Computed values

Within RPBE, LiTi₃S₆ in #164 is found to have a theoretical energy gap of 0.00 eV.
Experimentally, unstrained FeSe2 (orthorhombic, Pnnm) has a band gap of 1.0 eV. marcasite-type iron diselenide in #58 (-1.2% uniaxial strain along [010]) was studied in PBE (remark: doubtful), where its theoretical energy gap equals 0.36 eV.
HfZrO4 in Pmmn (-1.6% biaxial strain in the (001) plane) was studied in HSE06@PBE, where its theoretical energy gap equals 6.37 eV.
RuNi₂ in #38 was studied in MS2, where its theoretical energy gap equals 0.00 eV.
Within r²SCAN, Ag5CuSn2 in Pm (+0.5% uniaxial strain along [100]) is found to have a theoretical energy gap of 0.00 eV.
ScIn₂YN₄ in #156 (-1.5% biaxial strain in the (11-20) plane) was studied in GLLB-SC, where its theoretical energy gap equals 1.80 eV.
In the lab, unstrained NaF (Fm-3m) shows an optical gap of 10.6 eV (lowest absorption peak). Within PBEsol, rock-salt sodium fluoride in #225 (+2% biaxial strain in the (111) plane, other dimensions held) is found to have a theoretical energy gap of 5.73 eV.
Experimentally, Zr3Sn (A15, Pm-3n) has a band gap of 0 eV (a metal, no gap). Within PW91, Zr₃Sn in #225 is found to have a theoretical energy gap of 0.00 eV.
When LaS (Fm-3m) is measured, the band gap is 0 eV (a metal, no gap). Within revPBE, rock-salt LaS in Fm-3m is found to have a theoretical energy gap of 0.00 eV.
When InP (F-43m) is measured, the band gap is 1.35 eV (300 K). zinc-blende InP in F-43m was studied in HSE06, where its theoretical energy gap equals 1.05 eV.
CsAgF2 in R-3m was studied in PW91, where its theoretical energy gap equals 1.98 eV.
Within LDA, Hf6FeGa2 in P-62m is found to have a theoretical energy gap of 0.00 eV.
Within revTPSS, AgCuGeTe₃ in #8 is found to have a theoretical energy gap of 0.00 eV.
Experiment gives SrSnO3 (Pnma) a band gap of 4.1 eV. Within PBE, cubic SrSnO3 in Pm-3m is found to have a theoretical energy gap of 1.42 eV.
Within HSE06@PBE, ordered W₀.₇₅Mo₀.₂₅Te₂ in #187 (-1.5% biaxial strain in the (0001) plane) is found to have a theoretical energy gap of 1.06 eV.
Within PBE+D3(BJ), HfSSe in #10 (+1% uniaxial strain along [001]) is found to have a theoretical energy gap of 0.43 eV.
Within PBEsol, GaAl₂Sb₃ in #156 (at 2 GPa) is found to have a theoretical energy gap of 0.63 eV.
In the lab, GeO2 (rutile, P42/mnm) at ambient pressure shows a band gap of 4.68 eV. Within r²SCANh, argutite (germanium oxide) (at 10 GPa) is found to have a theoretical energy gap of 3.83 eV.
Within HSE06@PBE, NaLi₂F₃ in #11 is found to have a theoretical energy gap of 9.72 eV.
Within PBE, LaFe₃Sn₂ in #191 (-0.8% biaxial strain in the (0001) plane) is found to have a theoretical energy gap of 0.00 eV.
Experiment gives GeS0.25Se0.75 (alloy, Pnma) a band gap of 1.27 eV (nanostructure, diffuse reflectance). Ge4SSe3 in Pmm2 (at 3 GPa) was studied in rev-vdW-DF2, where its theoretical energy gap equals 0.16 eV.
Mg₃SeTe₂ in #44 (+3% uniaxial strain along [100], other dimensions held) was studied in HSE06+D3(BJ), where its theoretical energy gap equals 2.99 eV.
Ga₅AlN₆ in #146 (-0.8% uniaxial strain along [0001]) was studied in HSE06@PBE, where its theoretical energy gap equals 3.37 eV.
Within LDA, a sheet of Bi2Te3 (-1% biaxial strain in its plane) is found to have a theoretical energy gap of 1.01 eV.
Within HSE06, CuAlSb₄O₁₂ in #10 is found to have a theoretical energy gap of 0.00 eV.
YPtGa in #189 was studied in LAK, where its theoretical energy gap equals 0.00 eV.
orthorhombic ZnSiN2 in Pna21 (+1% biaxial strain in the (001) plane) was studied in TPSS, where its theoretical energy gap equals 3.28 eV.
PbHgSe₂ in #187 was studied in rev-vdW-DF2, where its theoretical energy gap equals 0.00 eV.
Hf3ZrS8 in P-3m1 was studied in HSE06, where its theoretical energy gap equals 1.63 eV.
Within HSE06@PBE, W₂SSeTe₂ in #156 (-1.5% biaxial strain in the (0001) plane) is found to have a theoretical energy gap of 0.95 eV.
RuWN₂ in #166 (on the lattice of TiWN2) was studied in PBEsol, where its theoretical energy gap equals 0.00 eV.
Within GFN1-xTB (tight binding), TaWMo₂Se₈ in #187 (-1.5% biaxial strain in the (11-20) plane) is found to have a theoretical energy gap of 0.00 eV.